Calculations on V substituting for Sr in SrHfO3 [Pnma] (1 in 8) with hybrid DFT (HSE06) yield a lattice constant a of 5.801 Å, a lattice constant b of 8.148 Å, a lattice constant c of 5.733 Å and a change in volume per atom of -0.737 %.
Calculations on a Ta atom occupying a W lattice site (5-fold site) in α-La2W2O9 (1 in every 4 substituted) with hybrid DFT (HSE06) yield a lattice constant a of 7.041 Å, a lattice constant b of 7.453 Å, a lattice constant c of 7.265 Å, a mean distance from the doped site to its 5 nearest neighbours of 1.919 Å and a change in volume per atom of 0.823 %.
With DFT (r2SCAN), we obtain for Rh4ZnGe2 [P4/mmm] a lattice constant a of 4.142 Å and a lattice constant c of 5.834 Å.
With DFT (r2SCAN), we obtain for a Si atom occupying a Sb lattice site in Al4Sb3P [P-43m] (1 in every 24 substituted) a lattice constant a of 5.983 Å, a mean distance from the doped site to its 4 nearest neighbours of 2.450 Å and a change in volume per atom of -0.751 %.
With DFT (r2SCAN), we obtain for an Al atom occupying a Sn lattice site in WSnO4 [P213] (1 in every 4 substituted) a lattice constant a of 7.321 Å, a mean distance from the doped site to its 3 nearest neighbours of 1.811 Å and a change in volume per atom of -1.109 %.
With DFT (r2SCAN), we obtain for a Bi atom occupying an As lattice site in CuCoAs [P4/nmm] (1 in every 8 substituted) a lattice constant a of 3.789 Å, a lattice constant c of 5.667 Å, a mean distance from the doped site to its 9 nearest neighbours of 2.674 Å and a change in volume per atom of 3.505 %.
Calculations on Ga3AlN4 [R3m] with hybrid DFT (HSE06) yield a lattice constant a of 3.157 Å, a lattice constant c of 30.94 Å, a density of 5.450 g/cm³, a mean distance to the nearest neighbour of 1.922 Å and a shortest distance between two atoms of 1.883 Å.
With DFT (PBEsol), we obtain for Eu5Pd2 [C2/c] a lattice constant a of 16.54 Å, a lattice constant b of 6.595 Å, a lattice constant c of 7.628 Å, a density of 7.829 g/cm³, a mean distance to the nearest neighbour of 2.957 Å and a β of the conventional cell of 97.31 °.
With hybrid DFT (HSE06), we obtain for Ag2HgSiS3Te [Cm] a lattice constant a of 8.250 Å, a lattice constant b of 8.030 Å, a lattice constant c of 7.149 Å, a density of 5.639 g/cm³, a mean distance to the nearest neighbour of 2.344 Å and a β of the conventional cell of 123.8 °.
With DFT (r2SCAN), we obtain for a Cs atom occupying a Ba lattice site in BaH2Sn2O4 [P21/m] (1 in every 4 substituted) a lattice constant a of 7.287 Å, a lattice constant b of 5.780 Å, a lattice constant c of 7.823 Å, a mean distance from the doped site to its 5 nearest neighbours of 2.973 Å and a change in volume per atom of 2.027 %.
Calculations on a K atom occupying a Ce lattice site in CeMnNi4 [F-43m] (1 in every 4 substituted) with DFT (PBEsol) yield a lattice constant a of 6.865 Å, a mean distance from the doped site to its 16 nearest neighbours of 2.910 Å and a change in volume per atom of 0.900 %.
With r2SCAN+rVV10, we obtain for a substitutional Mo dopant in trigonal Se [P3121] (dopant: Mo, 1.85%) a lattice constant a of 4.233 Å, a lattice constant c of 5.061 Å, a mean distance from the doped site to its 2 nearest neighbours of 2.424 Å and a change in volume per atom of -1.780 %.
With DFT (r2SCAN), we obtain for a Cl atom occupying a N lattice site (site 1 of 2) in γ-Nb4N3 (1 in every 15 substituted) a lattice constant a of 4.454 Å, a lattice constant c of 8.629 Å, a mean distance from the doped site to its 6 nearest neighbours of 2.500 Å and a change in volume per atom of 2.844 %.
With DFT (r2SCAN), we obtain for Se substituting for Mo (site 2 of 2) in α-NiMoO4 [C2/m] (1 in 4) a lattice constant a of 10.01 Å, a lattice constant b of 9.121 Å, a lattice constant c of 6.930 Å, a mean distance from the doped site to its 4 nearest neighbours of 1.659 Å and a change in volume per atom of 3.929 %.
Calculations on Ga3Al3P2As4 [Pm] with DFT (r2SCAN) yield a lattice constant a of 5.595 Å, a lattice constant b of 3.963 Å, a lattice constant c of 11.89 Å and a β of the conventional cell of 90.02 °.
Calculations on tetradymite-type Sb2SeTe2 with r2SCAN+rVV10 yield a lattice constant a of 4.204 Å and a lattice constant c of 30.56 Å. Experiment gives Sb2SeTe2 (R-3m) a = 4.178, c = 29.896 Å (rhombohedral tetradymite, 300 K, hexagonal setting, powder XRD).
Calculations on a Si atom occupying an Al lattice site (site 3 of 7) in CuAl3 [P-3m1] (dopant: Si, 2.08%) with DFT (r2SCAN) yield a lattice constant a of 2.798 Å, a lattice constant c of 34.52 Å, a mean distance from the doped site to its 12 nearest neighbours of 2.801 Å and a change in volume per atom of -0.227 %.
Calculations on an As atom occupying a Te lattice site (site 1 of 4) in a sheet of Sb2STe2 (1 in every 8 substituted) with DFT (r2SCAN) yield a lattice constant a of 4.135 Å, a lattice constant b of 7.170 Å, a height between the outermost atoms of 7.519 Å, a mean distance from the doped site to its 3 nearest neighbours of 2.718 Å and a change in area per atom of -3.188 %.
Calculations on a C atom occupying a N lattice site in InAl2NP2 [I-4m2] (1 in every 5 substituted) with DFT (r2SCAN) yield a lattice constant a of 3.753 Å, a lattice constant c of 15.33 Å, a mean distance from the doped site to its 4 nearest neighbours of 2.134 Å and a change in volume per atom of 1.010 %.
Calculations on Ti substituting for Co in B20 CoSi [P213] (1 in 16) with DFT (r2SCAN) yield a lattice constant a of 4.428 Å, a mean distance from the doped site to its 13 nearest neighbours of 2.590 Å and a change in volume per atom of 3.095 %.
Calculations on ZnSnAsSb [I212121] with DFT (r2SCAN) yield a lattice constant a of 6.084 Å, a lattice constant b of 6.095 Å, a lattice constant c of 12.24 Å, a density of 5.571 g/cm³, a mean distance to the nearest neighbour of 2.570 Å and a mean distance from Sn to its 4 nearest neighbours of 2.733 Å.
Calculations on Bi substituting for Ir in NbIr [P4/mmm] (1 in 16) with DFT (r2SCAN) yield a lattice constant a of 2.861 Å, a lattice constant c of 3.937 Å, a mean distance from the doped site to its 12 nearest neighbours of 2.941 Å and a change in volume per atom of 1.736 %.
With DFT (r2SCAN), we obtain for an Al atom occupying a Ni lattice site in Sr2NiCuSb2 [P-6m2] (1 in every 4 substituted) a lattice constant a of 4.454 Å, a lattice constant c of 9.117 Å, a mean distance from the doped site to its 3 nearest neighbours of 2.681 Å and a change in volume per atom of 1.376 %.
Calculations on Mg2CdZnO4 [Pm] with DFT (r2SCAN) yield a lattice constant a of 5.794 Å, a lattice constant b of 3.326 Å and a lattice constant c of 10.69 Å.
Calculations on an In atom occupying a Tl lattice site (6-fold site) in Nb2Tl5S4Br9 [C2/m] (1 in every 10 substituted) with DFT (r2SCAN) yield a lattice constant a of 12.54 Å, a lattice constant b of 16.10 Å, a lattice constant c of 7.270 Å, a mean distance from the doped site to its 6 nearest neighbours of 3.361 Å and a change in volume per atom of -0.195 %.
With DFT (r2SCAN), we obtain for a Cu atom occupying an Ir lattice site in Ti3Ir2Si3 [Cmcm] (1 in every 12 substituted) a lattice constant a of 3.806 Å, a lattice constant b of 10.02 Å, a lattice constant c of 12.39 Å, a mean distance from the doped site to its 4 nearest neighbours of 2.344 Å and a change in volume per atom of -0.383 %.
Calculations on Tb3Mn3Ga2Si [P31m] with DFT (PBEsol) yield a lattice constant a of 6.925 Å and a lattice constant c of 3.893 Å.
With DFT (r2SCAN), we obtain for Y3PtAu2In3 [P31m] a lattice constant a of 7.732 Å and a lattice constant c of 3.892 Å.
With DFT (r2SCAN), we obtain for a vanadium atom occupying a Hf lattice site in Ba2YHfO6 [Fm-3m] (1 in every 4 substituted) a lattice constant a of 8.519 Å, a mean distance from the doped site to its 6 nearest neighbours of 1.906 Å and a change in volume per atom of -2.564 %.
Calculations on a Bi atom occupying a Se lattice site (site 2 of 2) in NbSe2 [P63/mmc] (1 in every 32 substituted) with r2SCAN+D3(BJ) yield a lattice constant a of 3.464 Å, a lattice constant c of 25.25 Å, a mean distance from the doped site to its 3 nearest neighbours of 2.962 Å and a change in volume per atom of 0.644 %.
With DFT (r2SCAN), we obtain for a Cd atom occupying a Co lattice site in double perovskite Ba2CoReO6 (1 in every 4 substituted) (remark: not the ground state) a lattice constant a of 8.147 Å, a mean distance from the doped site to its 6 nearest neighbours of 2.193 Å and a change in volume per atom of 2.823 %.
Calculations on an I atom occupying a S lattice site (next to 3 Bi) in Bi3SbS3Te3 [Cm] (1 in every 9 substituted) with rVV10 yield a lattice constant a of 7.451 Å, a lattice constant b of 4.349 Å, a lattice constant c of 19.88 Å, a mean distance from the doped site to its 3 nearest neighbours of 3.283 Å and a change in volume per atom of 3.963 %.